Simulation summary

trigonal NbTiC in P3m1, #156
functional: PET-OMat-S (machine-learned potential)
volume per atom: 14 A^3/atom

hexagonal Ir3LaB2 in P6/mmm, #191
functional: DFT (PBEsol)
volume per atom: 14 A^3/atom
experiment: volume 13.82 Å³/atom (diffraction)

antifluorite beryllium carbide
functional: PET-OMAD-S (machine-learned potential)
volume per atom: 7 A^3/atom
experiment: volume 6.77 Å³/atom (diffraction)

A15 niobium-tin in Pm-3n, #223, (001) biaxial strain, ε = +0.5%
functional: DFT (r2SCAN)
volume per atom: 19 A^3/atom
experiment: unstrained Nb3Sn (Pm-3n): volume 18.64 Å³/atom (diffraction)

trigonal InBNP in P3m1, #156
functional: optB88-vdW
volume per atom: 14 A^3/atom

tetragonal Ge2SiC in P-4m2, #115, (001) biaxial strain, ε = -1.5%
functional: DFT (PBEsol)
volume per atom: 16 A^3/atom

Li2SiN2 in I4/mmm
functional: DFT (r2SCAN)
volume per atom: 14 A^3/atom

hexagonal magnesium diboride, ε_[11-20] = -0.5%, uniaxial
functional: DFT (r2SCAN)
volume per atom: 10 A^3/atom
experiment: unstrained MgB2 (P6/mmm): volume 9.68 Å³/atom (diffraction)

4H-silver in P63/mmc, #194, at p = 5 GPa
functional: SCC-DFTB (tight binding)
volume per atom: 18 A^3/atom
experiment: Ag (P63/mmc) at ambient pressure: volume 18.04 Å³/atom (diffraction)

rock-salt CaSe in Fm-3m, at 3 GPa
functional: revPBE+D3(BJ)
volume per atom: 24 A^3/atom

hexagonal Ru5Rh in P-6m2, #187
functional: DFT (r2SCAN)
volume per atom: 14 A^3/atom

tetragonal LaAlGe (lanthanum aluminum germanide) in I41md, #109
functional: PBE+D3(BJ)
volume per atom: 23 A^3/atom
experiment: volume 23.23 Å³/atom (diffraction)

cubic K3Sb in Fm-3m
functional: DFT (r2SCAN)
volume per atom: 38 A^3/atom
experiment: volume 38.29 Å³/atom (diffraction)

cubic Sr4S3O in Pm-3m, #221
functional: DFT (PBEsol)
volume per atom: 25 A^3/atom

zinc-blende GaP in F-43m
functional: DFT (PBEsol)
volume per atom: 20 A^3/atom
experiment: volume 20.24 Å³/atom (diffraction)

NaCaF3 in Pm-3m
functional: DFT (PBEsol)
volume per atom: 17 A^3/atom

germanium-I, at p = 2 GPa
functional: SCAN
volume per atom: 22 A^3/atom
experiment: Ge (Fd-3m) at ambient pressure: volume 22.63 Å³/atom (298 K, diffraction)

tetragonal WRuN in P4/nmm, #129
functional: DFT (PBEsol)
volume per atom: 11 A^3/atom

TlSe-type thallium indium diselenide
functional: DFT (LDA)
volume per atom: 26 A^3/atom
experiment: volume 27.90 Å³/atom (diffraction)

defect chalcopyrite zinc gallium selenide
functional: PET-OMAD-S (machine-learned potential)
volume per atom: 24 A^3/atom

tetragonal VHf2N3 in I4/mmm, #139
functional: DFT (PBE)
remark: doubtful
volume per atom: 11 A^3/atom

rock salt tantalum carbide in Fm-3m, #225
functional: DFT (PBEsol)
volume per atom: 11 A^3/atom
experiment: volume 11.04 Å³/atom (diffraction)

cubic PbCa3 in Pm-3m, #221
functional: DFT (PBE)
volume per atom: 33 A^3/atom

alpha-germanium telluride, (0001) biaxial strain, ε = +0.8%
functional: DFT (PBEsol)
volume per atom: 26 A^3/atom
experiment: unstrained GeTe (Fm-3m): volume 27.16 Å³/atom (diffraction)

tetragonal PtS (platinum(II) sulfide) in P42/mmc, #131, (001) biaxial strain, ε = -2%
functional: DFT (PBEsol)
volume per atom: 18 A^3/atom
experiment: unstrained PtS (P42/mmc): volume 18.36 Å³/atom (diffraction)

cubic Ti2WTa in F-43m, #216
functional: DFT (PBEsol)
volume per atom: 16 A^3/atom

cubic Cu2O (cuprous oxide) in Pn-3m, #224, at p = 12 GPa
functional: DFT (PBEsol)
volume per atom: 12 A^3/atom
experiment: Cu2O (Pn-3m) at ambient pressure: volume 12.97 Å³/atom (diffraction)

Pb4Te3Se in Pm-3m
functional: PET-OMAD-S (machine-learned potential)
volume per atom: 32 A^3/atom

zinc-blende AlAs in F-43m, at 8 GPa
functional: DFT (r2SCAN)
volume per atom: 21 A^3/atom
experiment: AlAs (F-43m) at ambient pressure: volume 22.67 Å³/atom (diffraction)

zinc blende ZnO, (111) biaxial strain, ε = +2%
functional: Tersoff (force field)
volume per atom: 12 A^3/atom
experiment: unstrained ZnO (P63mc): volume 11.90 Å³/atom (293 K, diffraction)

MoPt in Pmma, +2.25% biaxial strain in the (010) plane
functional: DFT (PBEsol)
volume per atom: 15 A^3/atom

fcc copper, at p = 6 GPa
functional: PET-OMAD-S (machine-learned potential)
volume per atom: 11 A^3/atom
experiment: Cu (Fm-3m) at ambient pressure: volume 11.81 Å³/atom (diffraction)